Simulation summary

According to r2SCAN+rVV10, the (102) face of hafnium tritelluride (P2₁/m) (remark: perhaps lowered by a distortion) has a specific surface energy of 0.30 J/m^2.

According to HSE06, Y₂SiO₄Te (Pbcm) has a theoretical E_g^dir of 2.78 eV.

In experiments on CaO (Fm-3m), the mean surface energy is 1.31 J/m² (296 K, total surface energy, heat of solution). According to r2SCAN, the (21-30) face of calcium oxide (P6₃/mmc) has a specific surface energy of 1.30 J/m^2.

According to HSE06, Cr3Mo2O12 (Pbcn) has a theoretical E_g^dir of 3.14 eV.

According to HSE06, GaZnMgSbN₄ (Pc) has a theoretical energy band gap of 2.52 eV.

At the PBEsol level, B20 cobalt monogermanide (P2₁3) shows a modulus of rigidity (G) of 88 GPa and a Young's modulus of elasticity of 227 GPa.

In experiments on TiO2 (P42/mnm), the volume is 10.41 Å³/atom (diffraction). According to r2SCAN+U, titanium dioxide (I4/mmm) has a cell volume per atom of 17.6 Å³/atom.

At the r2SCAN+U level, Cu₇Ca₈SrF₃₂ (Pmmm) shows an enthalpy of formation of -3.21 eV/atom.

According to r2SCAN+rVV10, CsY2AsTe2 (P-3m1) has a modulus of rigidity (G) of 27 GPa and a Young's modulus of elasticity of 67 GPa.

According to PBEsol, the (11-21) face of AgNi₂Mg₃La₃ (P-62m) (spin polarization neglected) has a specific surface energy of 0.94 J/m^2.

At the r2SCAN+rVV10 level, Bi₃SrBaK₃S₈ (R-3m) shows a bulk modulus K of 47 GPa.

At the r2SCAN+U level, MoCu₂O₄ (P4/nbm) shows a magnetic moment of 0.00 μ_B/atom.

At the r2SCAN level, the (010) surface of Mg14Cd6Zn14SnSe35 (Cm) shows a specific surface energy of 0.35 J/m^2.

According to r2SCAN, aluminum antimonate (I4₁md) has a crystal density of 5.76 g cm⁻³, an energy above the convex hull of competing phases of -110 meV/atom and an E_coh of 5.23 eV/atom.

At the r2SCAN level, Ti₃AgSe₆ (P-31m) shows a modulus of rigidity (G) of 23 GPa and a Young's modulus of elasticity of 58 GPa.

According to r2SCAN, the (10-2) surface of Y4Hf5N10 (Cm) has a specific surface energy of 1.43 J/m^2.

At the r2SCAN+rVV10 level, K₃SiPo₃ (C2/c) shows an enthalpy of formation of -0.78 eV/atom.

At the r2SCAN level, AcTaO4 (C2/c) shows a magnetic moment of 0.00 μ_B/atom.

At the r2SCAN+rVV10 level, the (001) face of BiLi₂Rb (Pmmn) shows a specific surface energy of 0.34 J/m^2.

According to r2SCAN+rVV10, AgCaSF (Pcca) has a crystal density of 4.86 g cm⁻³, an energy above the convex hull of competing phases of 13 meV/atom and an E_coh of 4.58 eV/atom.

According to r2SCAN, Ga₂Ni₂SmCa (P4mm) (remark: 4f moments left out) has a magnetic moment of 0.00 μ_B/atom.

Experiment gives TbP (Fm-3m) a volume of 23.00 Å³/atom (diffraction). According to r2SCAN, rock-salt terbium phosphide has a cell volume per atom of 23.1 Å³/atom.

At the HSE06 level, brownmillerite-type dicalcium aluminate shows a theoretical E_g^dir of 5.30 eV.

According to r2SCAN+rVV10, the (001) face of Tl₃CsF₄ (P4/nmm) has a specific surface energy of 0.16 J/m^2.